Computed values

crystal & space group & case & measured & method & remark & result \\
\hline
indium nitride & - & slab model of the (10$\bar{1}$0) surface, thickness: approx. 12 Å & - & PBE0@PBE & - & computed direct band gap 1.235 eV \\
MoSSe & P-3m1 & sheet, 1 layer & MoSSe (P3m1): optical gap = 1.78 eV (film, 1 layer, 0 K, photoluminescence of the neutral exciton) & HSE06@PBE & - & computed E$_g$ 2.26 eV \\
niobium monohydride & - & slab model of the (001) surface, roughly 8 Å in thickness, outermost H sites occupied by Cl & - & DFT-PBE & - & density of states within about 0.2 eV of the Fermi energy 1.135 states/eV per atom \\
ZnHgCdTe$_3$ & Imm2 & (010) face, t$_{film}$ = 6.7 Å & - & DFT (LDA) & doubtful: it includes the strain energy of another functional's geometry & surface energy per unit area 0.34 J m⁻² \\
BiTl$_2$Rb & I4/mmm & neutral Tl vacancy, -0.8% biaxial strain in the (001) plane, 32-atom supercell & - & DFT-PBE & - & average nearest-neighbor outward relaxation at the defect site -0.150 angstrom; maximum host-atom displacement Δr$_{max}$ 0.430 angstrom \\
In$_7$P$_5$As$_2$ & Cm & - & - & DFT-PBEsol & - & lattice parameter a 7.268 angstrom; cell length b 29.41 angstrom; length of lattice vector c 4.202 angstrom \\
ordered ZnS$_{0.5}$Se$_{0.5}$ & P6$_3$mc & substitutional P impurity at the S site, substitution level 1/8 & - & PET-OMat-S+D3(BJ) (machine-learned potential) & - & substitution energy 2.00 eV \\
wurtzite aluminum antimonide & - & - & AlSb (F-43m): volume = 28.86 Å³/atom (diffraction) & DFT (r2SCAN) & - & cell volume per atom 29.5 Å³/atom \\